Calculated properties

compound, space group, case, functional, remark, result, experiment
K₂TaBiO₆ (potassium tantalum bismuth oxide), P4/mmm, lattice parameters set to K₂TaNbO₆ values, SCAN, -, DOS within ~0.2 eV of EF 0.072 states/eV per atom, -
In₂GaAlSe₆ (indium gallium aluminum selenide), R3, -, DFT-PBE, -, volumetric mass density 5.504 g/cm^3; average nearest-neighbor distance 2.612 angstrom; a-axis length 6.750 angstrom; cell length c 18.35 angstrom; average distance from the Se site to its 4 nearest neighbors 2.713 angstrom, -
Ge2N2O, Cmc21, -, DFT-PBEsol, -, average volume per atom 14 A^3/atom, volume 13.68 Å³/atom (diffraction)
Ga8Te2Se5S, P3m1, -1.5% uniaxial strain along [11-20], HSE06@PBE, -, theoretical band gap 0.9 eV, -
GaAlN₂ (gallium aluminum nitride), Pmn2₁, -, DFT-PBE, -, volumetric mass density 4.622 g/cm^3; average nearest-neighbor distance 1.917 angstrom; a-axis length 3.164 angstrom; lattice parameter b 6.329 angstrom; cell length c 4.474 angstrom; average distance from the N site to its 4 nearest neighbors 1.938 angstrom, -
NdFe₃B₄ (neodymium iron boride), Pm, -, MACE-MPA-0 (machine-learned potential), without LO-TO splitting, highest optical phonon frequency at Γ 702 1/cm, -
K₅LiF₆ (potassium lithium fluoride), P-3m1, -, SevenNet-0 (machine-learned potential), -, formation energy per atom -2.7 eV per atom, -
MgZn₆O₇ (magnesium zinc oxide), C2/m, -, DFT-PBEsol, without LO-TO splitting, highest optical phonon frequency at Γ 514 1/cm, -
W₂Se₃S, -, two-dimensional crystal, GFN1-xTB (tight binding), -, theoretical lowest direct bandgap 2.081 eV, -
Ir₂GeSi, Pmn2₁, -, SevenNet-l3i5 (machine-learned potential), -, VRH shear modulus G 46.76 GPa; VRH Young's modulus 128.6 GPa; Poisson's ratio (Voigt–Reuss–Hill average) 0.375; longitudinal wave velocity of the polycrystalline aggregate 4.179 km s⁻¹; transverse wave speed cT in a polycrystalline solid 1.869 km s⁻¹; Debye temperature from elastic constants 254.3 K, -
platinum (Pt), Fm-3m, -, LDA+SOC, -, DOS within ~0.2 eV of EF 1.625 states/eV per atom; average Fermi velocity 3.931 10⁵ m/s, -
NaLaHf₂O₆ (sodium lanthanum hafnium oxide), Amm2, 4 GPa, DFT-PBE, -, average volume per atom 14 A^3/atom, -